- CsLaGeTe4 (P21): r2SCAN meta-GGA calculated least direct gap 1.10 eV
- AgICl4 (I4/mcm): r2SCAN+D4 calculated least direct gap 1.65 eV
- Ca4GeN4 (P21/c): HSE06 hybrid DFT calculated least direct gap 2.46 eV
- InBr (I41/amd): HSE06 hybrid DFT calculated least direct gap 1.63 eV; vs experiment: InBr (Cmcm): smallest direct gap = 2.33 eV (2 K, polarised reflection)
- Re2WSe4 (P-1): r2SCAN meta-GGA calculated least direct gap 1.44 eV
- TaI2Br3 (Pmmn): HSE06 hybrid DFT calculated least direct gap 2.83 eV
- ZnTa2O6 (R3): r2SCAN meta-GGA calculated least direct gap 3.91 eV; vs experiment: ZnTa2O6 (Pbcn): band gap = 4.36 eV
- 4H-CdI2 (P63mc): HSE06+D3 calculated least direct gap 3.27 eV, density 5.93 g/cm³; vs experiment: smallest direct gap = 3.8 eV (at an unstated temperature, by optical reflectivity, on a single crystal), density = 5.67 g/cm³